ordered Hf₂Sn₀.₅Ge₀.₅ in P4/mcc, No. 124, (101) surface, film 8.4 angstroms in thickness | HSE06 | calculated band gap: 0.00 eV
bismuth selenide in Cm, No. 8 | HSE06+D3(BJ) | calculated band gap: 0.69 eV [measured: Bi2Se3 (rhombohedral tetradymite, R-3m): band gap 0.22 eV (10 K, luminescence)]
scheelite rubidium perrhenate, (001) surface, film 6.5 angstroms in thickness | GW (G0W0 from r2SCAN) | calculated band gap: 8.69 eV
K₃BiO₄ (potassium bismuth oxide) in P1̄, No. 2, (110) surface, film 7.6 angstroms in thickness | HISS+SOC | calculated band gap: 3.45 eV
CaHgBr2 in R-3m, (11-20) surface, 18.7 Å film | HSE12s+SOC (remark: doubtful: the result may owe much to the strain of another method's geometry) | calculated band gap: 1.73 eV
Cd₃La₄Ge (cadmium lanthanum germanide) in P4/mmm, No. 123 | HSE06 | calculated band gap: 0.00 eV
CdHg2Zn2Se5 in Imm2, (010) surface, 6.3 Å film | HISS | calculated band gap: 2.03 eV
ordered Hf₀.₇₅Zr₀.₂₅S₂ in R3̄m, No. 166, 2D form, number of layers: 1 | rMGGAC | calculated band gap: 1.85 eV